Crystal & Symmetry & System & Theory & Result & measured \\
\hline
trigonal LiNbO$_3$ & - & - & r²SCAN+rVV10 & rigidity modulus 70 GPa; modulus of elasticity in tension 177 GPa & shear modulus = 66.86 GPa (trigonal, single crystal, 298 K, Hill average of single-crystal constants, adiabatic, ultrasonic pulse), Young's modulus = 170 GPa \\
Au$_4$Ca$_3$ & R-3 & - & r²SCAN+rVV10 & Wulff shape elongation 1; Wulff shape flatness 1; fraction of the Wulff shape covered by the predominant {hkl} family 31 %; mean specific surface energy of the Wulff polyhedron 0.92 J/m^2; formation energy at a particle size of 5 nm -0.622 eV atom⁻¹; Wadell sphericity of the Wulff polyhedron 0.96 & - \\
Cr$_3$Ga$_2$Mn & P4mm & - & r2SCAN meta-GGA & volume 14 Å³ per atom & - \\
Bi$_2$Ga$_2$Y$_5$ & Cmce & - & r2SCAN meta-GGA & volume 28 Å³ per atom & - \\
Al$_4$CaO$_7$ & C2/c & - & HSE06 hybrid DFT & theoretical E$_{gap}$ 5.8 eV & - \\
LuBi3O6 & R-3 & - & HSE06 hybrid DFT & volume 17 Å³ per atom & - \\
Rh$_3$Sb$_2$Sr & C2/m & (201) face & r2SCAN meta-GGA & specific surface energy 1.2 J/m^2 & - \\
CsYSe4 & P4/nbm & - & a fit to the RPA's screening (on r²SCAN's bands) & inverse screening length 1.20 Å⁻¹ & - \\
cubic O$_3$SrTi & - & - & HSE06 hybrid DFT & theoretical smallest valence-to-conduction band separation at the same k-point 3.73 eV; density ρ 5.16 g/cm3; E$_{hull}$ (compound itself excluded from the hull) -35 meV atom⁻¹ & smallest direct gap = 3.75 eV (perovskite, ellipsometry), density = 5.12 g/cm³ (293 K) \\
BaNd$_2$O$_7$Sc$_2$ & P4$_2$/mnm & - & r²SCAN+rVV10 & rigidity modulus 77 GPa; modulus of elasticity in tension 197 GPa & - \\
La$_3$O$_6$Sn & R-3 & - & HSE06 hybrid DFT & theoretical smallest valence-to-conduction band separation at the same k-point 3.39 eV; theoretical band gap in the presence of spin-orbit coupling 3.25 eV & - \\
AcAl$_{12}$N$_{24}$Sc$_{11}$ & Pm & (010) face & r2SCAN meta-GGA & specific surface energy 1.4 J/m^2 & - \\
Co$_3$Ru$_4$ & R-3m & (10-10) face & r2SCAN meta-GGA & specific surface energy 2.3 J/m^2 & - \\
B$_{10}$Rh$_{14}$Sr$_5$ & Fmmm & (115) face & r2SCAN meta-GGA & workfunction 3.1 eV & - \\
B$_6$Co$_{12}$Y & R-3m & (02-21) face & RPBE & RPBE-calculated hydrogen adsorption energy ΔE_H* -0.71 eV; RPBE-calculated sulfur adsorption energy ΔE_S* -2.252 eV; difference in energy of adsorption (H minus S) at the GGA-RPBE level 1.55 eV & - \\
PdSeO4 & C2/c & - & r2SCAN meta-GGA & formation enthalpy -0.6 eV atom⁻¹ & - \\
Ti3NbC2 & R-3m & dilute Te solute & r2SCAN meta-GGA & enthalpy of solution of Te substituting for C 2.23 eV; enthalpy of solution of Te substituting for C at the solubility limit 4.00 eV; volume change per Te atom substituting for C 15.5 Å^3 & - \\
Ga$_5$Ti$_2$Zr & I4/mmm & - & r2SCAN meta-GGA & incompressibility 116 GPa & - \\
AgKSn$_3$ & I4mm & (116) face & r²SCAN+rVV10 & specific surface energy 0.6 J/m^2 & - \\
KMo$_2$O$_8$Pr & I-4 & - & r2SCAN meta-GGA & density ρ 4.75 g/cm3; E$_{hull}$ (compound itself excluded from the hull) -32 meV atom⁻¹ & - \\
CrO2 & Pnma & - & r²SCAN+U+rVV10 & volume 10 Å³ per atom & CrO2 (P42/mnm): volume = 9.50 Å³/atom (diffraction) \\
LaPtSc & P4/nmm & - & r²SCAN+rVV10 & density ρ 8.53 g/cm3; E$_{hull}$ (compound itself excluded from the hull) -4 meV atom⁻¹; cohesive energy per atom 5.81 eV atom⁻¹; total density of states (TDOS) at E$_F$ 1.04 per eV per atom & - \\
Ag$_2$HfTe$_3$ & C2/m & - & the study of doping limits (r²SCAN+rVV10, against HSE06's band edges) & n-type doping limit below the CBM 0.53 eV; p-type Fermi-level pinning energy above the valence-band maximum 0.03 eV; lower of the n-type and p-type doping limits 0.03 eV & - \\
SrPd2Al5 & Immm & (103) surface & r2SCAN meta-GGA & specific surface energy 1.1 J/m^2 & - \\
BNaO$_4$Ti & Pnma & - & r2SCAN meta-GGA & density ρ 3.19 g/cm3; E$_{hull}$ (compound itself excluded from the hull) 87 meV atom⁻¹; cohesive energy per atom 6.06 eV atom⁻¹ & - \\
GeRu3O8 & Immm & - & r2SCAN meta-GGA & volume 10 Å³ per atom & - \\
Sn4As3 & R-3m & (0001) surface & r2SCAN meta-GGA & H adsorption energy (r2SCAN) 0.18 eV; E$_{ads}$ of OH (r2SCAN) 0.04 eV; r2SCAN adsorption energy of H relative to that of OH 0.14 eV & - \\
ZrNbTc2 & Fm-3m & - & r2SCAN meta-GGA & average formation energy E$_f$ for a vacancy set 2.33 eV & - \\
B$_4$C$_{16}$N$_{16}$ZnZr & P-3m1 & - & r²SCAN+rVV10 & density ρ 1.78 g/cm3; E$_{hull}$ (compound itself excluded from the hull) 604 meV atom⁻¹; cohesive energy per atom 5.97 eV atom⁻¹; total density of states (TDOS) at E$_F$ 0.08 per eV per atom & - \\
Al$_5$Fe$_2$Ti & I4/mmm & - & r2SCAN meta-GGA & volume 14 Å³ per atom & - \\
Bi$_2$Ge$_3$O$_9$ & P6$_3$/m & - & r2SCAN meta-GGA & incompressibility 50 GPa & - \\
Al$_5$Ba$_5$Sn & P-6m2 & (0001) face & r2SCAN meta-GGA & E$_{ad}$ (intact CH$_4$, r2SCAN) -0.12 eV & - \\